Calculated properties

ThPtSi (thorium platinum silicide) (I41md) | DFT-r2SCAN | orientationally averaged coefficient of linear thermal expansion α_L at 300 K from fully quasiharmonic r²SCAN calculations 8.3 10⁻⁶/K | degree of cancellation of the positive CTE contribution by negative thermal expansion (NTE) modes at T = 300 K, calculated with r2SCAN 0.0 %
NaSrAu4 intermetallic (F-43m) | DFT-r2SCAN | enthalpy of formation -0.55 eV/atom
RbCu2Te2 (I4/mmm) | phonons alone in r2SCAN, at 300 K | r2SCAN electron mean free path at 300 K 8.0 nm
double perovskite barium lutetium tantalate | r2SCAN, of the electrons alone, at long wavelengths | optical refractive index 2.085 | optical anisotropy Δn 0.000
K2AgSb (potassium silver antimonide) (Cmcm) | r2SCAN+rVV10 | density 3.83 g/cm³ | ΔE vs. competing phases -25 meV per atom | cohesive energy per atom 2.43 eV/atom
ZnHfN2 (zinc hafnium nitride) (P3m1) | DFT-r2SCAN | hole effective mass in the heaviest direction 1.61 m_0 | splitting between the top two valence bands at the VBM 0.00 eV | minimum energy separation to the next conduction band for states near the CBM 1.73 eV | smallest separation ΔE_min to the next band for near-edge hole states 0.00 eV
ScMnB4 (scandium manganese boride) (Cmmm) | time-dependent LDA | energy loss at the strongest EEL peak by time-dependent density functional theory 22.7 eV
NiIr7 intermetallic (P-6m2) | r2SCAN+rVV10 | largest principal value of the plasma frequency tensor 8.28 eV | ħω_p,max − ħω_p,min 2.94 eV
KLi2In3As4 (potassium lithium indium arsenide) (I-4m2) | DFT-r2SCAN | total magnetic moment per atom 0.00 μB per atom
Ba2CeZrO6 (C2/m), temperature: 300 | Boltzmann equation in PET-OMat, on a structure that the potential relaxed and DFT didn't | off-diagonal fraction κ_OD/κ_L at 300 K (phonon Boltzmann transport, MLFF) 28 % | four-phonon scattering fraction for heat-carrying phonons at 300 K (BTE, MLIP) 18 % | phonon mean free path at 50% cumulative lattice thermal conductivity at 300 K (BTE, machine-learning potential) 2.6 nm
stibnite diantimony trisulfide (Pnma) | DFT-r2SCAN | high-frequency dielectric constant ε_∞ 11.20; vs observed: electronic permittivity = 7.2 (in the basal plane, 320 K, infrared reflectance)
Pr2SiO4CN2 (P-1) | r2SCAN, of the electrons alone, at long wavelengths | optical anisotropy Δn 0.266 | optical refractive index 1.945
AgGe2P3 (Imm2) | HSE06+D3 | total magnetic moment per atom 0.00 μB per atom
L12 hafnium trialuminide | DFT-r2SCAN | intrinsic resistivity at 300 K 8.2 uOhm cm; vs observed: HfAl3 (I4/mmm): resistivity = 16.8 μΩ cm (293 K)
RbCdSb (rubidium cadmium antimonide) (P4/nmm) | r2SCAN+rVV10 | density 5.27 g/cm³ | ΔE vs. competing phases -102 meV per atom | cohesive energy per atom 2.16 eV/atom
FrLaO2 (P3121) | DFT-HSE06 | enthalpy of formation -2.47 eV/atom
grumiplucite (HgBi2S4) | DFT-HSE06 | calculated band gap 1.90 eV; vs observed: band gap = 1.41 eV (powder, diffuse reflectance)
CHPO (P3m1) | DFT-HSE06 | calculated minimum direct band gap 4.77 eV
CaAg10P2 (calcium silver phosphide) (I4/mmm) | DFT-r2SCAN | total magnetic moment per atom 0.00 μB per atom
Cs5ScTe8 (cesium scandium telluride) (I-4) | r2SCAN+rVV10 | density 4.30 g/cm³ | cohesive energy per atom 2.98 eV/atom
NaBaTeF (P4/nmm) | r2SCAN, of the electrons alone, at long wavelengths | optical refractive index 2.035 | optical anisotropy Δn 0.097
Pd2BiSb (palladium bismuth antimonide) (P-6m2) | DFT-r2SCAN | α_sol (flat surface) 27 % | localized surface plasmon resonance quality factor −ε_1/ε_2 at 633 nm 1.05 | R at 633 nm 73 % | T_vis (daylight, 10 nm thick film) 29 %
YBr3Cl2O4 (P-1) | derived from perturbation theory for the dielectric response (r2SCAN) | Δn (in-plane) 0.426
LiRu2Ir intermetallic (P3m1) | DFT-r2SCAN | smallest principal value of the phonon-limited resistivity tensor at 300 K 8.48 uOhm cm | ratio of the largest to the smallest principal resistivity 4.19 | Ziman resistivity ρ_e-ph at T = 77 K (r²SCAN) 1.44 uOhm cm | r2SCAN relative temperature coefficient of the electron-phonon resistivity, d(ln ρ)/dT, at 300 K 0.375 % per K | Drude momentum relaxation time at T = 300 K calculated with r²SCAN 11.0 fs | ħω_p (r²SCAN) 6.25 eV
Be2Mg2P2S (R-3m) | time-dependent r2SCAN | energy loss at the strongest EEL peak by time-dependent density functional theory 18.2 eV
NaSn intermetallic (P4/mmm) | DFT-PBEsol | enthalpy of formation -0.18 eV/atom; vs observed: NaSn (I41/acd): formation enthalpy = -12 kcal/mol (298 K)
BeHfF6 (beryllium hafnium fluoride) (P1) | rev-vdW-DF2 | density 5.32 g/cm³
YInTe2 (yttrium indium telluride) (R-3m) | r2SCAN+rVV10 | enthalpy of formation -1.14 eV/atom
KNiC2 (P4/mmm) | r2SCAN+rVV10 | highest magnetic moment on any atom 0.98 μ_B | volume magnetization μ_0M 0.00 T | magnetic energy difference ΔE = E_other − E_FM (lowest-energy other order) -20 meV per magnetic atom
BaMg4Si2 (barium magnesium silicide) (P42/mnm) | r2SCAN+rVV10 | density 2.92 g/cm³ | ΔE vs. competing phases 51 meV per atom | cohesive energy per atom 2.99 eV/atom | Fermi-level density of states 0.35 per eV per atom
Ba3In2WO9 (barium indium tungsten oxide) (P-3m1) | DFT-HSE06 | calculated minimum direct band gap 4.03 eV | density 7.46 g/cm³ | ΔE vs. competing phases 9 meV per atom
Ir2TaGa intermetallic (I4/mmm) | DFT-r2SCAN | density 17.60 g/cm³ | cohesive energy per atom 6.92 eV/atom | Fermi-level density of states 0.152 per eV per atom